* Cu3Ni4Co3 [P3m1], +2% (0001) biaxial strain: r2SCAN mean density of states in a window of roughly ±0.2 eV centred on EF 0.777 states/eV per atom, largest atomic spin magnetic moment 2.031 μ_B, strain energy per atom 11.69 meV per atom, average in-plane stress (tensile positive) 7.963 GPa
* ordered Ga0.4Al0.6P0.4As0.6 [R3m]: LDA calculated lowest direct bandgap 1.090 eV
* ordered Mn3Sn0.5Ge0.5 [P4/mmm]: PET-OMat-S (machine-learned potential) (remark: not the ground state) volume 12.9 Å³ per atom
* PtFe2MnB2 [Cmm2]: r2SCAN (remark: doubtful) volume 10.4 Å³ per atom
* KAgO [R3m]: PBE volume 20.5 Å³ per atom [lab value: KAgO (I-4m2): volume 22.34 Å³/atom (diffraction)]
* Cs2PtC2 [P-3m1]: MACE-MPA-0 (machine-learned potential) volume 30.1 Å³ per atom [lab value: volume 28.71 Å³/atom (diffraction)]
* SnMoSe4, sheet, +1.6% uniaxial strain in its plane, at right angles to a shortest lattice vector: PBE E_vac − EF 5.29 eV
* ordered SnS0.5Se0.5, two-dimensional (2D) nanosheet, uniaxially strained by +2.4% along a shortest lattice vector, transverse dimensions unchanged: PBE (remark: doubtful) electron affinity χ 3.53 eV
* Hf3SiO8 [Pmm2]: PBE volume 11.0 Å³ per atom
* Sb3AgSn [Cm], in the unit cell of In3AgSn: PBEsol mean density of states in a window of roughly ±0.2 eV centred on EF 0.525 states/eV per atom
* B2NP [R3m], +1% (0001) biaxial strain: GFN1-xTB (tight binding) (remark: without LO-TO splitting) highest Γ-point phonon frequency 945 cm^-1
* WTaSe4 [Cmmm]: rSCAN (remark: doubtful: it includes the strain energy of another functional's geometry) formation energy from the elements -0.40 eV/atom
* ordered InAl0.5Ga0.5O3 [R3]: PBEsol average electron effective mass 0.23 m_e
* B6P5N [Cm]: r2SCAN directional harmonic mean hole mass ⟨1/mh*⟩⁻¹ 0.298 m_e
* Sn2LaTaO6 [Pmm2]: LAK (remark: doubtful: it includes the strain energy of another functional's geometry) formation energy from the elements -2.50 eV/atom
* GaSe, two-dimensional (2D) nanosheet, in the unit cell of GaS: rSCAN electron affinity χ 3.59 eV